First-principles data

Calculations on rock-salt BaS (Fm-3m) with GW (G0W0@PBE) yield a calculated minimum direct band gap of 3.621 eV. In the lab, it shows a smallest direct gap of 3.94 eV (NaCl structure, 2 K, at X).
Calculations on GaBP$_2$ (P$\bar{4}$m2) with PET-MAD-S 1.6 (machine-learned potential) yield a cell volume per atom of 15.6 A^3/atom.
Calculations on B3 beryllium sulphide (+2.4% strain applied along the [111] axis) with r²SCAN yield a cell volume per atom of 14.7 A^3/atom.
With GGA-PBEsol, we obtain for delafossite copper(I) aluminate (R$\bar{3}$m) a lowest optical phonon frequency at Γ (imaginary shown as negative) of 154.8 cm-1, a mean high-frequency relative permittivity of 5.652, an isotropic average of the lattice thermal conductivity tensor at 300 K of 59.76 W/m-K, a lattice thermal conductivity perpendicular to the c axis at 300 K of 54.71 W/m-K, an average κ$_L$ at 300 K (isotopically pure) of 60.58 W/m-K and a n$_∞$ (orientational average) of 2.377. In experiments on it, the electronic permittivity is 3.6 (single crystal, along c, refractive index from interference fringes) and the thermal conductivity is 3.5 W/(m K) (delafossite, 298 K, bulk material).